Simulation summary

Al2Cu2Rh (space group P4/n, no. 85), superlattice period 2 + 2 / GGA-PBEsol / energy of formation -0.4 eV/atom
In4LaRh2Y (space group C2/m, no. 12), superlattice period 2 + 2 / PET-OMat-S (machine-learned potential) / bulk modulus 81 GPa
Cu5InPbPt5 (space group Pmm2, no. 25), superlattice period 2 + 2 / r²SCAN / energy of formation -0.1 eV/atom
Ir2SnPb (space group P-6m2) / HSE06 / density of states within about 0.4 eV of the Fermi level 0.320 states/eV per atom
AlNbO4 (space group Fd-3m) / LDA / mean electron mass 1.80 m_e
OSr (space group P6_3/mmc, no. 194) / LDA / bulk modulus 100 GPa; vs expt.: OSr (Fm-3m): bulk modulus 91 GPa (powder, high-pressure X-ray diffraction)
S4TaW (space group R3m, no. 160), superlattice period 1 + 1 / HSE06+D3(BJ) / volume 17 Å³/atom
Eu2FHLi2Te2 (space group P-4m2, no. 115), superlattice period 1 + 1 / r²SCAN / bulk modulus 40 GPa